DFT (PBE) gives a neutral Si vacancy (V_Si) (site 4 of 7) in C8Si7Sn [Pm] (32-atom cell) a calculated maximum gap around the Fermi energy of 1.140 eV and a calculated energy gap between occupied and unoccupied states of 0.361 eV. HSE06 hybrid DFT gives I-site S (S_I) in a sheet of CdI2 (under +1% of biaxial strain in its plane, 12.5% S) (remark: doubtful) an electron affinity of 5.88 eV. DFT (PBE) predicts that the CHfN2Ti2 (010) surface [Imm2] (8.7 Å film) (remark: doubtful: it includes the strain energy of another functional's geometry) has a surface energy per unit area of 1.43 J m⁻². SCAN gives the (010) surface of In2GaAsSb2 [Imm2] (20.2 Å film) (remark: doubtful: the gap is so narrow that the bands may be crossed or inverted) a calculated E_gap of 0.05 eV. SevenNet-l3i5 (machine-learned potential) gives the Si2TiZr (010) surface [Pmc21] (10.3 Å film) a surface energy per unit area of 2.05 J m⁻². SevenNet-0 (machine-learned potential) gives C-site B (B_C) (site 4 of 5) in CSi [P3m1] (1 in 20) a substitution energy of 1.60 eV. MACE-MPA-0+D3(BJ) (machine-learned potential) predicts that CdCl2 [R-3m] has a volume of 24.7 Å3/atom. Measurements on CdCl2 (R-3m) find a volume of 24.94 Å³/atom (diffraction). Stillinger-Weber (force field) gives SeTeZn2 [P3m1] a bulk modulus B0 of 78 GPa.